## AuPdS4V2 [#164]
r2SCAN results
a-axis length: 3.176 angstrom
unit cell dimension c: 15.01 angstrom
density: 6.756 g/cm^3
average nearest-neighbor distance: 2.314 angstrom

## Ca4N2Se [Cmcm]
r2SCAN results
cell volume per atom: 19.8 Å^3/atom

## ScAgIn2 [Fm-3m]
HSE06 results
remark: doubtful: it includes the strain energy of another functional's geometry
formation energy: -0.22 eV per atom

## PtS [Fm-3m]
RPA@r2SCAN results
formation energy: 0.01 eV per atom
measured: PtS (cooperite, P42/mmc): formation enthalpy -0.423 eV/atom

## Ag4GaIn [#63], -1.5% biaxial strain in the (100) plane
HSE12s results
calculated VBM–CBM gap: 0.00 eV

## CdHg3S8Zn4 [#156]
Stillinger-Weber (force field) results
bulk modulus K: 84 GPa

## S5SeTi2Zr [#8]
HSE06 results
calculated VBM–CBM gap: 0.91 eV

## Mo2NO5Sr2 [#123]
PBEsol+DMFT results
calculated VBM–CBM gap: 0.00 eV

## AgNaO6Ta2 [#38]
r2SCAN+rVV10 results
electron band mass: 0.42 mₑ

## Ag2Co2In3Sb3 [#156], at 2 GPa
vdW-DF2 results
electronic density of states near the Fermi level (within about 0.2 eV): 0.682 states/eV per atom

## zircon-type O4ScV [#141]
vdW-DF-C09 results
calculated minimum direct band gap: 2.666 eV
measured: optical gap 3.49 eV (77 K, lowest band of the luminescence excitation spectrum)

## Br2ISc [#12], -2.4% biaxial strain in the (001) plane
LDA results
calculated VBM–CBM gap: 2.24 eV

## Ag2HgSSnTe3 [#9]
WC results
remark: doubtful: it includes the strain energy of another functional's geometry
formation energy: -0.09 eV per atom

## C16H6S6 [C2/c], at 1 GPa
r2SCAN+D3(BJ) results
calculated minimum direct band gap: 1.763 eV

## GeMgO3 [#146], R3 order with 88% unlike pairs
SevenNet-0 (machine-learned potential) results
cell volume per atom: 9.9 Å^3/atom
measured: GeMgO3 (C2/c): volume 10.88 Å³/atom (293 K, diffraction)

## NbO6Sr2Zr [#87]
PBEsol results
remark: without LO-TO splitting
highest optical phonon frequency at Γ: 768 cm^-1